Calculated properties

FeMnPtNi (Pmmm, #47), (001) biaxial strain, ε = +1% by DFT-PBEsol → volume 12.4 Å³/atom
Ru4Pt2NiAl7 (P4mm, #99), uniaxial strain ∥ [110]: +1.2% by MACE-MPA-0 (machine-learned potential) → volume 13.7 Å³/atom
ordered Sn1.5Si1.5N4 (Pm, #6) by PET-OMat-S (machine-learned potential) → volume 13.6 Å³/atom
LaAlO3 (R3m, #160) by DFT-r2SCAN → volume 13.5 Å³/atom; vs expt.: LaAlO3 (Pm-3m): volume = 11.11 Å³/atom (diffraction)
SrAg2 (Fd-3m, #227) by vdW-DF-cx → volume 23.3 Å³/atom; vs expt.: SrAg2 (Imma): volume = 25.57 Å³/atom (diffraction)
LiCuF2 (P4/mmm, #123) by SevenNet-0 (machine-learned potential) (remark: doubtful: it relaxed to a cell whose proportions differ from the given one's by over 8%) → volume 10.4 Å³/atom
rock-salt InN by LAK → volume 13.0 Å³/atom; vs expt.: InN (P63mc): volume = 15.39 Å³/atom (diffraction)
tetragonal AgGaS2, (001) biaxial strain, ε = +1% by PET-OMat-S (machine-learned potential) → volume 22.2 Å³/atom; vs expt.: unstrained AgGaS2 (I-42d): volume = 21.15 Å³/atom (diffraction)
rock-salt InP (Fm-3m) by optB88-vdW → volume 21.7 Å³/atom; vs expt.: InP (F-43m): volume = 25.27 Å³/atom (diffraction)
TaNbP2 (Pmm2) by PET-OMat-S (machine-learned potential) → volume 16.1 Å³/atom
KLaSn2O6 (P4/mmm, #123), uniaxial strain ∥ [001]: -3% by DFT-PBEsol → volume 13.2 Å³/atom
ZnCu2 (I4/mmm), -1% biaxial strain in the (001) plane by revPBE → volume 13.0 Å³/atom
tetragonal perovskite PbTiO3, (001) biaxial strain, ε = +0.8% by PET-MAD-S 1.6 (machine-learned potential) → volume 13.0 Å³/atom; vs expt.: unstrained PbTiO3 (P4mm): volume = 12.67 Å³/atom (158 K, diffraction)
SnSi5 (Imm2), at 1.5 GPa by BLYP → volume 23.6 Å³/atom
MoS2 (R-3m, #166) by DFT (LDA) → volume 16.5 Å³/atom; vs expt.: MoS2 (R3m): volume = 17.68 Å³/atom (diffraction)
SrAl2ZrO6 (Imm2, #44) by MACE-MPA-0 (machine-learned potential) → volume 10.7 Å³/atom
MgTiS3 (Cm, #8) by DFT-PBEsol → volume 19.3 Å³/atom
In5GaAl2N8 (Cm) by CHGNet 0.3.0 (machine-learned potential) → volume 13.9 Å³/atom
LiScSTe (Pmm2, #25), (001) biaxial strain, ε = -1% by revTPSS → volume 22.1 Å³/atom
PtS2 (P-3m1, #164), (0001) biaxial strain, ε = -1% by DFT (LDA) → volume 16.4 Å³/atom; vs expt.: unstrained PtS2 (P-3m1): volume = 18.26 Å³/atom (diffraction)
Ba2TiPbO6 (Amm2, #38) by MACE-MPA-0 (machine-learned potential) → volume 15.3 Å³/atom
Sc2GeSiO7 (Cm, #8), (001) biaxial strain, ε = +1.6% by DFT-PBEsol → volume 12.1 Å³/atom
GeSnSSe (R3m, #160) by DFT-r2SCAN → volume 24.5 Å³/atom
Se5Te (C2), -1.5% biaxial strain in the (010) plane by DFT (LDA) → volume 24.2 Å³/atom
cubic BaTiO3 (Pm-3m), at 4 GPa, started as Imma by DFT (LDA) → volume 12.0 Å³/atom; vs expt.: BaTiO3 (Pm-3m) at ambient pressure: volume = 13.61 Å³/atom (diffraction)
olivine-type LiCdPO4, uniaxial strain ∥ [100]: -2.25% by DFT-PBEsol → volume 11.5 Å³/atom; vs expt.: unstrained LiCdPO4 (Pna21): volume = 11.54 Å³/atom (diffraction)
NaBiTi2O6 (C2/m, #12), (100) biaxial strain, ε = -2% by DFT-r2SCAN → volume 14.9 Å³/atom
Gd2AuGa7 (P4mm) by PBE+U → volume 20.1 Å³/atom
Si3C5 (P-43m) by GFN1-xTB (tight binding) → volume 9.7 Å³/atom
Sn2Si6C7Ge (P3m1, #156) by MACE-MPA-0 (machine-learned potential) → volume 13.1 Å³/atom
CsLuS2 (P63/mmc), +3% biaxial strain in the (0001) plane by PET-OMAD-S+D3(BJ) (machine-learned potential) → volume 26.6 Å³/atom
delta-TiN by TPSS → volume 9.6 Å³/atom; vs expt.: volume = 9.49 Å³/atom (diffraction)